Computed values

formula  space group  system  functional  remark  result  measured
HgZnGa₄S₈  C2, #5  -  PET-OMAD-S (machine-learned potential)  -  B_0 44 GPa  -
Ti₂CN  P4/mmm, #123  -  GGA-PBEsol  -  lowest Γ-point phonon frequency excluding acoustic modes (imaginary reported as negative) 297.6 cm^-1  -
Ta₃FeB₈  P6/mmm, #191  -  GGA-PBE  -  formation enthalpy -0.53 eV per atom  -
TaWN2  Pmm2  -0.5% biaxial strain in the (010) plane  GGA-PBEsol  -  lattice parameter along the a axis 2.848 Å; length of lattice vector b 2.897 Å; unit cell dimension c 4.972 Å; density 15.90 g/cm^3; mean NN distance 2.188 Å; shortest W nearest-neighbour distance 2.186 Å  -
RbH8ScN4  P4/n  -  GGA-PBEsol  -  formation enthalpy -0.59 eV per atom  -
trigonal selenium  P3₁21, #152  -  optB88-vdW  doubtful: it relaxed to a cell whose proportions differ from the given one's by over 8%  volume per atom 26.7 Å3/atom  volume 26.10 Å³/atom (diffraction)
FeYAsS  P4/nmm, #129  -  SevenNet-l3i5 (machine-learned potential)  doubtful: it relaxed to a cell whose proportions differ from the given one's by over 8%  elastic stiffness c44 41.60 GPa  -
Na₄BaN₂  I4₁/amd, #141  under 6 GPa  GGA-PBE  -  computed band gap 0.00 eV  -
HfSiC₂  R3m, #160  -  PET-OMAD-S+D3(BJ) (machine-learned potential)  -  volume per atom 12.8 Å3/atom  -
wurtzite BP  P63mc  +2% biaxial strain in the (0001) plane  GW (G₀W₀@PBE)  -  computed min. direct gap 3.457 eV  BP (F-43m): smallest direct gap 4.25 eV (film, photo- and electroreflectance)
Y₂TaSbO₈  Cm, #8  -  MACE-MPA-0 (machine-learned potential)  -  lowest Γ-point phonon frequency excluding acoustic modes (imaginary reported as negative) 84.10 cm^-1  -
NbMo  Cmmm, #65  -  DFT-LDA  -  average DOS within approximately ±0.4 eV of the Fermi level 0.661 states/eV per atom  -
corundum-type In2O3  R-3c  -  RPBE  -  computed band gap 0.69 eV  optical gap 3.08 eV (rhombohedral (corundum-type), from the matched diffraction card and hexagonal indexing, powder, UV-visible absorption)
ordered In₀.₇₅Al₀.₂₅P  R3m, #160  -  GGA-PBE  -  computed min. direct gap 0.867 eV  In0.75Al0.25P (alloy, P63mc): band gap 2.05 eV (nanostructure, 300 K, cathodoluminescence)
Cd3HgS4  P3m1  +1% uniaxial strain along [11-20]  Stillinger-Weber (force field)  -  strain energy per atom 0.746 meV/atom; uniaxial stress (+ tensile, − compressive) 0.942 GPa  -
SrBiSi₂  P4/mmm, #123  under 0.5 GPa  revPBE  doubtful  average v_F 5.526 10⁵ m/s  -
copper(II) sulfide  P4₂/mmc, #131  -  r²SCAN  without LO-TO splitting  maximum zone-center phonon frequency (no LO-TO splitting) 343 cm^-1  CuS (P63/mmc): highest zone-centre phonon 475 cm⁻¹ (film, Raman spectroscopy)
PtCu  Pm-3m  -  PW91  -  computed band gap 0.00 eV  -
Ti₄FePb₂  I4/mcm, #140  -  GGA-PBE  -  total magnetic moment per atom 0.00 μB/atom  -
VMnAs  P4/nmm, #129  ε_biax = +1.5% in the (100) plane  GGA-PBEsol  doubtful: the cells may differ in a second way, such as a distortion that only some of them made, so their differences needn't come from the stated change  volume per atom 13.5 Å3/atom  unstrained VMnAs (P4/nmm): volume 14.97 Å³/atom (diffraction)
Hf3Zr3Al6C10  P3m1  -  r²SCAN  -  formation enthalpy -0.78 eV per atom  -
TaNb₃C₂N₂  Pmm2, #25  -  WC  -  average DOS within approximately ±0.2 eV of the Fermi level 0.557 states/eV per atom  -
Ca₃Hf₃Cd₂C₂  P4̄m2, #115  ε_biax = +1.5% in the (001) plane  r²SCAN  -  volume per atom 21.6 Å3/atom  -
germanium  Ia3̄, #206  ε_biax = -1.5% in the (110) plane  Tersoff (force field)  -  strain energy per atom 4.021 meV/atom; average in-plane stress (tensile positive) -2.076 GPa  -